DFT results

Compound & Space group & Case & expt. & Method & Remark & Result \\
\hline
CrO$_{4}$Sn(100) & I$\bar{4}$m2, no. 119 & t$_{film}$ = 5.7 Å & - & r2SCAN+rVV10 & doubtful: it includes the strain energy of another functional's geometry & specific surface energy 1.08 J m-2 \\
AlPdPt$_{2}$ & P4/mbm, no. 127 & Pd$_{Al}^{0}$, 32 atoms per supercell, pure elements as reference & - & r2SCAN meta-GGA & - & defect formation energy 3.27 eV \\
Al$_{3}$GePt$_{4}$Y$_{2}$ & P$\bar{4}$m2, no. 115 & V$_{Y}^{0}$, supercell of 30 atoms & - & r2SCAN+SOC & - & DOS near E$_{F}$ (about ±0.4 eV) 0.436 states/eV per atom \\
ordered Ba$_{0.75}$Sr$_{0.25}$Mg$_{2}$ & R3m, no. 160 & Ca$_{Mg}$ (site 4 of 4), on 1 of 32 sublattice sites & - & r2SCAN meta-GGA & - & DOS near E$_{F}$ (about ±0.4 eV) 0.840 states/eV per atom \\
AuGa$_{2}$Zr & P4/mmm, no. 123 & Zr$_{Au}^{0}$, 32 atoms per supercell, pure elements as reference & - & r2SCAN+SOC & - & defect formation energy 0.46 eV \\
HgS$_{3}$Zn$_{2}$(110) & P2$_{1}$, no. 4 & t$_{film}$ = 11.4 Å & - & r2SCAN+D3(BJ) & - & specific surface energy 0.51 J m-2 \\
V$_{2}$W & Fd$\bar{3}$m, no. 227 & neutral vanadium antisite on the W site, supercell of 24 atoms & - & MS0 & - & DOS near E$_{F}$ (about ±0.4 eV) 0.574 states/eV per atom \\
CdHRb$_{2}$Sb & P2$_{1}$/m, no. 11 & - & - & r2SCAN meta-GGA & - & formation energy per atom -0.42 eV atom⁻¹ \\
CuGa$_{4}$La$_{2}$Rh$_{3}$ & P$\bar{4}$m2, no. 115 & - & - & DFT (PBEsol) & - & bulk modulus K 119 GPa \\
Cd$_{2}$Ge$_{4}$MnRe$_{5}$ & Cmmm, no. 65 & - & - & HSE06 hybrid DFT & not the ground state & calculated VBM–CBM gap 0.00 eV \\
In$_{2}$MgPo$_{4}$(101) & I$\bar{4}$2m, no. 121 & t$_{film}$ = 5.7 Å & - & HISS & doubtful: it includes the strain energy of another functional's geometry & specific surface energy 0.25 J m-2 \\
Cu$_{2}$MgSe$_{3}$SiTe & Cm, no. 8 & - & - & DFT (PBEsol) & - & CBM effective mass 0.11 m_e \\
TiO2 & - & (001) film, about 7 Å thick & - & r2SCAN meta-GGA & - & ionization energy 5.95 eV \\
titanium diboride & P$\bar{3}$m1, no. 164 & - & - & r2SCAN meta-GGA & - & unit-cell edge length a 3.025 Å; c 3.222 Å \\
C$_{3}$Si$_{2}$Ti & P3m1, no. 156 & - & - & r2SCAN+rVV10 & - & formation energy per atom -0.26 eV atom⁻¹ \\
Pt5In & C2/m & neutral Pt vacancy (site 3 of 3), 36-atom cell & - & HSE03 & - & DOS near E$_{F}$ (about ±0.4 eV) 0.690 states/eV per atom \\
Se$_{2}$W$_{3}$ & I4/mmm, no. 139 & - & - & rVV10 & - & volume per atom 18.6 Å³/atom \\
AuGaPd$_{2}$Sc$_{4}$(10$\bar{1}$0) & R$\bar{3}$m, no. 166 & t$_{film}$ = 4.0 Å & - & DFT (PBEsol) & - & specific surface energy 1.49 J m-2 \\
KGaCr2O8 & C2/m & - & - & HSE06 hybrid DFT & - & calculated largest gap near E$_{F}$ 3.737 eV; calculated highest occupied to lowest unoccupied eigenvalue gap 3.737 eV \\
Bi$_{2}$CsF$_{7}$(100) & Cmmm, no. 65 & t$_{film}$ = 7.3 Å & - & HSE06 hybrid DFT & - & calculated VBM–CBM gap 5.06 eV \\
Nb$_{3}$Pd(010) & Cmmm, no. 65 & t$_{film}$ = 4.4 Å & - & HSE06 hybrid DFT & - & DOS near E$_{F}$ (about ±0.2 eV) 0.599 states/eV per atom \\
CaMoO$_{5}$Pb & Imm2, no. 44 & - & - & BEEF-vdW & - & E$_{onset}$ (α = 10 μm⁻¹) 2.693 eV; spectral reflectance at 589 nm 17.57 %; refractive index n (λ = 589 nm) 2.444; Im(ñ) at 589 nm 0.000; refractive index n (λ = 193 nm) 2.457; Im(ñ) at 193 nm 1.222 \\
TaWS3Se & Pm & neutral S vacancy (site 2 of 6), 24-atom cell & - & rVV10 & - & DOS near E$_{F}$ (about ±0.4 eV) 0.399 states/eV per atom \\
NbSn2 & I4/mcm & - & - & r2SCAN meta-GGA & - & DOS near E$_{F}$ (about ±0.2 eV) 0.580 states/eV per atom \\
Ba$_{3}$BiHf$_{2}$O$_{9}$ & P$\bar{3}$, no. 147 & Sr$_{Ba}$ (site 2 of 2), on 1 of 9 sublattice sites & - & r2SCAN meta-GGA & doubtful: the average over energy may be far from the value at the Fermi level itself, and can even change the other way & DOS near E$_{F}$ (about ±0.4 eV) 0.181 states/eV per atom \\
wurtz-stannite Cu$_{2}$MgS$_{4}$Si & - & Ta$_{Cu}$, on 1 of 8 sublattice sites & undoped Cu2MgS4Si (Pmn21): band gap 3.2 eV (powder, UV/Vis/NIR diffuse reflectance) & OFR2 & - & calculated largest gap near E$_{F}$ 0.915 eV; calculated highest occupied to lowest unoccupied eigenvalue gap 0.075 eV \\
CuPdPt$_{2}$Sc$_{4}$ & R$\bar{3}$m, no. 166 & Ag$_{Pt}$, on 1 of 8 sublattice sites & - & r2SCAN meta-GGA & - & substitution energy E$_{sub}$ 2.27 eV \\
Sn3Ge2Se10 & P-3m1 & neutral Se vacancy (site 1 of 5), 45-atom cell, from the pure elements & - & MACE-MPA-0 (machine-learned potential) & doubtful: it includes the strain energy of another functional's geometry & defect formation energy 1.03 eV \\
ordered Sr$_{0.5}$Ca$_{1.5}$GeO$_{4}$ & Amm2, no. 38 & - & - & DFT (PBEsol) & doubtful: it relaxed to a cell whose proportions differ from the given one's by over 8% & volume per atom 12.0 Å³/atom \\
ordered In$_{0.2}$Ga$_{0.8}$As$_{0.4}$Sb$_{0.6}$(11$\bar{2}$0) & R3m, no. 160 & t$_{film}$ = 6.4 Å & - & r2SCAN meta-GGA & - & specific surface energy 0.59 J m-2 \\
AlCoTiV(110) & F$\bar{4}$3m, no. 216 & t$_{film}$ = 4.2 Å & - & DFT (PBEsol) & - & specific surface energy 2.25 J m-2 \\
Co$_{3}$Ni$_{2}$Si$_{9}$Zn & C2, no. 5 & pair in the middle configuration & - & r2SCAN meta-GGA & doubtful: the cell, or its vacuum, may be too small for this result & pair interaction energy (negative = attractive) 0.158 eV \\